Simulation summary

Formula, Symmetry, System, Theory, Remark, Result, observed
Ti₂CuAg, P4/mmm, -, DFT (PBE), -, formation energy from the elements 0.01 eV/atom, -
D019 Ti₃In, -, -, rev-vdW-DF2, doubtful, average DOS within approximately ±0.2 eV of the Fermi level 0.895 states/eV per atom, -
gallium, Cmce, -, DFT (PBEsol), -, V/N 19.1 Å3/atom, volume 19.59 Å³/atom (diffraction)
rock-salt tin antimonide, -, -, DFT (PBE), -, average DOS within approximately ±0.2 eV of the Fermi level 0.472 states/eV per atom; mean carrier speed at the Fermi energy 13.07 10⁵ m/s; Hill-averaged shear modulus G_H 25.61 GPa; polycrystalline Young's modulus (Hill) 66.00 GPa; elastic constant C11 122.2 GPa; elastic constant C12 16.94 GPa, -
Mo₂RhPt, P4mm, in the Ru₂RhPt lattice, r2SCAN meta-GGA, -, ρ_0λ within the basal plane 7.337 10⁻¹⁶ Ω m²; c-axis resistivity–mean free path product 18.12 10⁻¹⁶ Ω m², -
GaBP2, P3m1, -, PET-OMat-S (machine-learned potential), -, Hill-averaged shear modulus G_H 73.92 GPa; polycrystalline Young's modulus (Hill) 178.6 GPa; elastic constant C11 183.7 GPa; elastic constant C12 51.52 GPa; elastic constant C13 42.16 GPa; elastic constant C33 295.1 GPa, -
SnSi₅, I-4m2, under biaxial strain of +1.5% in the (001) plane, PET-MAD-S 1.6 (machine-learned potential), -, strain energy 3.906 meV per atom; mean in-plane stress (negative in compression) 1.843 GPa, -
beryllium, P6₃/mmc, uniaxially strained by +2.4% along [0001], DFT (PBEsol), doubtful, e-ph resistivity at 300 K (I ∥ ab) 3.486 μΩ cm; dimensionless electron–phonon coupling λ_el-ph 0.161, "unstrained Be (P63/mmc): resistivity 3.12 μΩ cm (in the basal plane, 298 K), electron–phonon coupling constant 0.23 (by McMillan's formula)"
CoCuAl2, Fm-3m, -, PET-OMat-S (machine-learned potential), -, polycrystalline P-wave velocity 6.194 km/s; isotropic aggregate V_S 3.221 km/s; θ_D^el 463.7 K, -
KO3Br, R3m, -, DFT (PBEsol), -, lowest optical phonon frequency at Γ (imaginary shown as negative) 99.35 cm-1, -
cubic zinc sulfide, -, external pressure of 4.5 GPa, r2SCAN meta-GGA, -, effective mass of electrons 0.20 m0, "ZnS (zincblende, F-43m) at ambient pressure: electron mass 0.3 m_e (298 K)"
B₂AsSb, R3m, external pressure of 2 GPa, DFT-LDA, -, V/N 15.2 Å3/atom, -
NaTaN2, R-3m, -2.4% biaxial strain in the (11-20) plane, DFT (PBEsol), -, V/N 11.3 Å3/atom, -
Au2S, Pn-3m, at 4 GPa, r2SCAN meta-GGA, -, V/N 23.4 Å3/atom, Au2S (Pn-3m) at ambient pressure: volume 21.09 Å³/atom (diffraction)
BaSrF₄, P4/mmm, -, PET-OMAD-S (machine-learned potential), -, isotropic aggregate V_S 2.384 km/s; θ_D^el 305.1 K, -
Ti₄CN₃, Pm-3m, -, revPBE, doubtful: it includes the strain energy of another functional's geometry, formation energy from the elements -1.58 eV/atom, -
InBN₂, P-4m2, under biaxial strain of -0.5% in the (001) plane, DFT (PBEsol), -, a 2.902 Å; lattice parameter c 4.661 Å; crystallographic density D_x 6.501 g/cm^3; mean nearest-neighbour (NN) spacing 1.770 Å; shortest B nearest-neighbour distance 1.658 Å; distance from B to its farthest first-shell neighbor 1.658 Å, -
sodium oxide, Fm-3m, -, DFT (PBE), -, bulk modulus K 46 GPa, bulk modulus 55.6 GPa (synchrotron powder X-ray diffraction in a diamond anvil cell)
cubic cadmium selenide, F-43m, +2.4% biaxial (001) strain at constant perpendicular cell length, DFT (PBEsol), -, strain energy 9.567 meV per atom; mean in-plane stress (negative in compression) 2.384 GPa, -
fluorite-type strontium chloride, Fm-3m, external pressure of 1.5 GPa, optB88-vdW, -, V/N 27.6 Å3/atom, SrCl2 (Fm-3m) at ambient pressure: volume 28.30 Å³/atom (diffraction)
L12 LuAl₃, -, -, r2SCAN meta-GGA, -, dimensionless electron–phonon coupling λ_el-ph 0.244; electron mean free path (EMFP) at 300 K 20.47 nm, -
SiGeO₄, I4₁md, -, RPBE, doubtful: it includes the strain energy of another functional's geometry, mixing energy relative to GeO₂ and SiO₂ in the P42/mnm structure 33.33 meV per atom, -
AlB2-type YB2, P6/mmm, -, DFT (PBE), -, average DOS within approximately ±0.4 eV of the Fermi level 0.333 states/eV per atom, -
Zn₂SeTe, P-4m2, external pressure of 6 GPa, PBE0@PBE, -, calculated direct band gap 2.829 eV, "ZnSe0.5Te0.5 (alloy, F-43m) at ambient pressure: band gap 2.12 eV"